tetragonal MgCdPbZnSe₄ (I-4), -1% uniaxial strain along [110] by vdW-DF2 → strain energy Es 0.219 meV/atom, σ (uniaxial, tension positive) -0.210 GPa
tetragonal InGaSbP (P4/nmm) by PET-MAD-S 1.6 (machine-learned potential) (remark: without LO-TO splitting) → highest Γ-point phonon frequency 221 cm-1
AlB2-type TiB2 (P6/mmm) by HSE → near-Fermi-level density of states (DOS, window half-width ≈ 0.4 eV) 0.117 states/eV per atom
trigonal TaWS₃Te (P3m1), +1% uniaxial strain along [1-100] by r²SCAN+D3(BJ) (remark: without LO-TO splitting) → highest Γ-point phonon frequency 398 cm-1
orthorhombic LaAgPdAu (Pmmm) by HSE → calculated Eg 0.00 eV
hexagonal Pb₅HgSe₄Te₂ (P-6m2) by r²SCAN → crystallographic density Dx 6.719 g/cm³, mean nearest-neighbour (NN) spacing 2.974 Å, cell length a 5.288 Å, cell length c 18.44 Å, mean Pb-site bond distance (CN = 4) 3.039 Å
tetragonal LaTaNbCu₂ (I-4m2) by r²SCAN → near-Fermi-level density of states (DOS, window half-width ≈ 0.2 eV) 1.230 states/eV per atom
orthorhombic Ta₃NbRu₄ (Imm2) by DFT-LDA → near-Fermi-level density of states (DOS, window half-width ≈ 0.4 eV) 0.886 states/eV per atom
hexagonal Re₃N (P-6m2) by PBEsol+SOC → near-Fermi-level density of states (DOS, window half-width ≈ 0.2 eV) 0.441 states/eV per atom
rhombohedral Sr₂Au₃Ge (R-3m) by r²SCAN → volume 22.7 Å^3/atom
β-Co₂As₂O₇, at 10 GPa by GGA-PBEsol → volume 10.8 Å^3/atom; vs measured: Co2As2O7 (P-1) at ambient pressure: volume 11.81 Å³/atom (295 K, diffraction)
orthorhombic TaNi₅ (Cmmm) by AM05 (remark: doubtful: it includes the strain energy of another functional's geometry) → E_form -0.25 eV/atom
monoclinic AgHg₂ScSe₃S (Cm) by PET-OMat-S+D3(BJ) (machine-learned potential) → minimum optical phonon frequency ω_min at the Γ point (imaginary modes negative) 15.44 cm-1
tetragonal AlNbO₄ (I-4m2), +2% biaxial strain in the (001) plane, other dimensions held by r²SCAN → strain energy Es 12.73 meV/atom, mean in-plane normal stress in the tension-positive convention 8.931 GPa
rhombohedral KSbF₆ (R-3) by SevenNet-0 (machine-learned potential) → bulk modulus B0 13 GPa
YCuSnSeS2 (Cc) by GGA-PBEsol → E_form -1.07 eV/atom